DFT results

crystal; space group; case; theory; remark; result; expt.
Nb10FeRe; I4/mmm; -; DFT-PBEsol; -; lowest optical phonon frequency at Γ (imaginary shown as negative) 72.75 cm⁻¹; -
SiGe; Fmmm; -0.5% biaxial strain in the (001) plane; LMBJ; -; calculated Eg 0.57 eV; Si0.5Ge0.5 (alloy, amorphous): optical gap = 1.45 eV (film, hydrogenated a-Si,Ge:H, about 50 at.% Ge, glow discharge, Tauc plot)
AlPSnS; P3m1; -; DFT (LDA); -; formation energy per atom -0.41 eV/atom; -
LiHfNO; P-6m2, no. 187; -; DFT-PBEsol; -; "lowest optical phonon frequency at Γ (imaginary shown as negative) 251.9 cm⁻¹; ⟨ε∞⟩ 5.223; static refractive index n(0) averaged over directions 2.285"; -
In2TlAl2Sb5 (indium thallium aluminum antimonide); Imm2, no. 44; -; DFT-r2SCAN; -; "unit cell dimension a 4.549 Å; lattice parameter b 22.73 Å; c-axis lattice parameter 6.407 Å; D_calc 5.497 g/cm3; average nearest-neighbor distance 2.738 Å; shortest Sb nearest-neighbour distance 2.670 Å"; -
Al2Ga2N3P; Cm, no. 8; -; DFT-HSE06; -; formation energy per atom -0.68 eV/atom; -
ScInN2 (scandium indium nitride); P3m1, no. 156; external pressure of 8 GPa; DFT-r2SCAN; -; "unit cell dimension a 3.531 Å; c-axis lattice parameter 5.258 Å; D_calc 5.493 g/cm3; average nearest-neighbor distance 2.093 Å; shortest In nearest-neighbour distance 2.118 Å; largest In–ligand distance in the first coordination shell 2.159 Å"; -
Sn2TiSe4Te2; C2/m, no. 12; external pressure of 4.5 GPa; rVV10; -; "unit cell dimension a 13.05 Å; lattice parameter b 3.743 Å; c-axis lattice parameter 9.494 Å; D_calc 6.227 g/cm3; average nearest-neighbor distance 2.689 Å; shortest Te nearest-neighbour distance 2.915 Å"; -
intermetallic TiAgZnAl; F-43m, no. 216; -; PBEsol+DMFT; -; "highest long-lived on-site d-electron moment in the paramagnetic (PM) phase 0.375 μB; largest equal-time local magnetic moment of any d shell 1.747 μB; mass enhancement factor 1.303"; -
Na2ScO6I; R-3, no. 148; -; DFT-PBEsol; -; CBM effective mass 0.73 m0; -
PbZn3S3Te; P3m1, no. 156; -; DFT-HSE06; -; formation energy per atom -0.65 eV/atom; -
RbKAu2SeS; Amm2, no. 38; -0.5% biaxial strain parallel to (001); DFT-PBEsol; -; "lowest optical phonon frequency at Γ (imaginary shown as negative) 24.76 cm⁻¹; ⟨ε∞⟩ 4.896; static refractive index n(0) averaged over directions 2.213"; -
GeP2 (germanium diphosphide); Pa-3, no. 205; external pressure of 8 GPa; DFT-r2SCAN; -; V/N 16.4 Å3/atom; -
Cd4MgS4Se; R3m, no. 160; +0.8% biaxial strain parallel to (11-20); DSH; -; calculated direct gap Eg,dir 2.295 eV; -
Ge2MoSiO6; R3, no. 146; -; r2SCAN+rVV10; -; formation energy per atom -1.85 eV/atom; -
Ti3C; R-3c; -; mBEEF; -; formation energy per atom -0.48 eV/atom; -
K2BaTa2O7 (potassium barium tantalum oxide); I4/mmm, no. 139; external pressure of 16 GPa; MACE-MPA-0 (machine-learned potential); -; V/N 13.6 Å3/atom; -
AgCuMn2O4 (silver copper manganese oxide); P-6m2, no. 187; -; DFT-HSE06; not the ground state; V/N 12.1 Å3/atom; -
Na2BaSrAs2 (sodium barium strontium arsenide); P-4m2, no. 115; -; DFT-PBEsol; -; V/N 32.1 Å3/atom; -
CsCl-type cobalt monosilicide; -; +0.5% uniaxial deformation along [001]; DFT-HSE06; without LO-TO splitting; highest Γ-point phonon frequency 277 cm⁻¹; unstrained CoSi (P213): highest zone-centre phonon = 420 cm⁻¹ (single crystal, infrared reflectivity)
LaRh2P2 (lanthanum rhodium phosphide); I4/mmm, no. 139; -; DFT-r2SCAN; -; ρλ product along [001] 13.66 10⁻¹⁶ Ω m²; -
LiTaOsSi (lithium tantalum osmium silicide); F-43m, no. 216; -; DFT-r2SCAN; -; "unit cell dimension a 6.045 Å; D_calc 12.21 g/cm3; average nearest-neighbor distance 2.618 Å"; -
Ni3PdGa8; Pm-3m; -; MACE-MPA-0 (machine-learned potential); -; lowest optical phonon frequency at Γ (imaginary shown as negative) 98.31 cm⁻¹; -
Y2SnTe4 (yttrium tin telluride); C2/m, no. 12; -; DFT-HSE06; -; calculated Eg 0.89 eV; -